According to r2SCAN0, orthorhombic Se₄Sn₂Sr (Fdd2) (using the r2SCAN-rVV10 relaxed structure) (remark: it relaxed far from the starting structure) has a calculated Eg (direct) of 2.70 eV.
According to HSE06, corrected for spin-orbit coupling, orthorhombic Ba₂InSmTe₅ (Cmc2₁) (remark: 4f levels left out) has a calculated energy gap of 1.19 eV.
At the PBE0 level, CsH2PO4 (P21/m) shows an incompressibility of 22 GPa.
At the revPBE+D3 level, wolframite-type FeO₄W (remark: D3 may have made this false) shows a length of lattice vector a of 4.703 Å, a cell length b of 5.730 Å, a length of lattice vector c of 4.969 Å and a beta of 89.24 °. Experimentally, it has a = 4.725, b = 5.696, c = 4.95 Å (neutron powder diffraction, on the paper's own axes).
According to RPBE, Reuss's bound, as under hydrostatic pressure, titanite (CaO₅SiTi) (C2/c) has an incompressibility of 107 GPa. As measured, it has a bulk modulus of 131.4 GPa (titanite A2/a, isothermal, high-pressure A2/a phase, fit to data above 3.6 GPa, K' fixed at 4, high-pressure X-ray diffraction).
According to vdW-DF3-opt2, cotunnite (PbCl2) (Pnma) has a calculated energy gap of 3.72 eV. Measurements on it find a band gap of 4.86 eV (orthorhombic, 5 K, from n=1 and n=2 excitons, assumed hydrogenic, exciton series).
According to optB88-vdW, orthorhombic Zn₄Si₂O₇(OH)₂·H₂O (Imm2) has a length of lattice vector a of 8.472 Å, a cell length b of 10.793 Å and a length of lattice vector c of 5.128 Å. In the lab, it shows a = 8.367, b = 10.73, c = 5.115 Å (diffraction, on the paper's own axes).
At the r2SCAN0 level, zinc-blende ZnSe (F-43m) (on the r2SCAN structure) shows a calculated Eg (direct) of 3.40 eV. As measured, it has a band gap of 2.67 eV (cubic, 300 K).
At the BLYP level, tetragonal BaMoO₄ shows an isotropic shear modulus of 22.2 GPa, a Young's modulus (isotropic average) of 58.2 GPa, a Poisson's ratio (polycrystalline average) of 0.313, a c11 of 82.3 GPa, a c12 of 41.9 GPa and a c13 of 36.5 GPa.
According to revPBE, C15 LaRu₂ has a mean atomic volume of 19.4 Å³/atom. In experiments on it, the volume is 19.49 Å³/atom (diffraction).
At the r²SCAN level, orthorhombic CdCs₂Ge₃S₈ (P2₁2₁2₁) shows a formation energy from the elements of -0.84 eV per atom.
At the optB86b-vdW level, NaCl-type NTb shows a length of lattice vector a of 4.916 Å. When NTb (Fm-3m) is measured, a = 4.93 Å (powder).
According to rev-vdW-DF2, HoVO4 (I41/amd) has a mean atomic volume of 13.2 Å³/atom. As measured, it has a volume of 13.30 Å³/atom (diffraction).
According to HSE06, monoclinic HKO (P2₁/c) has a length of lattice vector a of 5.748 Å, a cell length b of 3.956 Å, a length of lattice vector c of 7.926 Å and a beta of 110.69 °. In experiments on it, a = 5.947 Å (77 K, neutron powder diffraction, on the paper's own axes).
According to vdW-DF3-opt2, CdCl2-type Cl₂Ni (R3̄m) (remark: in its own antiferromagnetic order) has a magnetization M of 0.00 Bohr magnetons per atom.
At the PBE level, spinel Sn3N4 (Fd-3m) shows a length of lattice vector a of 9.138 Å. In experiments on Sn3N4 (Fd-3m), a = 9.037 Å (γ, spinel).
According to rVV10, half-Heusler BiLaPd has a c33 of 118 GPa, a c44 of 26.4 GPa and a c66 of 26.4 GPa.
According to HSE06, InSb2S4Cl (C2/m) has a mean atomic volume of 25.4 Å³/atom. In the lab, it shows a volume of 24.32 Å³/atom (293 K, diffraction).
According to r2SCAN+D3, Zr2SnC MAX phase (P63/mmc) has a formation energy from the elements of -0.91 eV per atom.
At the revPBE level, tetragonal BaO₂ shows a total (electronic + ionic) dielectric constant of 23.1. As measured, it has a static permittivity of 10.7 (C11, at 2 MHz).
According to BLYP, α-O₂Te (remark: of the electrons alone, at long wavelengths) has an index of refraction of 2.26 and an optical anisotropy Δn of 0.131. In experiments on it, the refractive index is 2.37 (single crystal) and the size of the birefringence is 0.16 (paratellurite, single crystal, at 589 nm).
At the HSE06 level, beta-Ga₂Se₃ shows a calculated energy gap of 2.10 eV. In experiments on it, the band gap is 2.04 eV (β, 77 K, indirect, electroabsorption).
At the PBE+D3 level, α-CaN₂Si shows a calculated Eg (direct) of 3.60 eV. As measured, it has an optical gap of 4.16 eV (orthorhombic, powder, diffuse reflection spectrum).
At the r2SCAN-L level, Ba4Ge3S9Cl2 (P63) shows a mean atomic volume of 28.4 Å³/atom. When it is measured, the volume is 27.96 Å³/atom (293 K, diffraction).
At the vdW-DF3-opt2 level, C15 Laves phase TaV₂ shows a formation energy from the elements of -0.10 eV per atom.
According to LDA, LiYF4 (I41/a) (remark: the highest polar mode's) has a zone-center TO phonon frequency of 478 cm⁻¹.
At the revPBE level, cubic perovskite BaIrO₃ shows a longitudinal elastic wave velocity of 4.92 km/s, a transverse sound velocity of 2.43 km/s and a T_Debye of 338 K. In experiments on BaIrO3 (3C), the Debye temperature is 335 K (calorimetric, low-temperature specific heat).
At the B3LYP level, cubic HoN (Fm3̄m) (r2SCAN-optimized structure) (remark: 4f levels left out) shows a calculated energy gap of 1.36 eV. When HoN (Fm-3m) is measured, the smallest direct gap is 1.48 eV (film, optical spectroscopy).
According to HSE06+D3, spinel Cr₂FeS₄ (remark: D3 may have made this false) has a calculated Eg (direct) of 1.99 eV.
At the revPBE+D3 level, NaSmP2S6 (P21/c) shows a formation energy from the elements of -1.02 eV per atom.
According to LAK, fluorite-type AuIn₂ has a c33 of 61.0 GPa, a c44 of 21.1 GPa and a c66 of 21.1 GPa.
According to HSE06, monoclinic BaGa₂Ge₂O₈ (P2₁/c) has an ion-clamped dielectric constant of 2.74.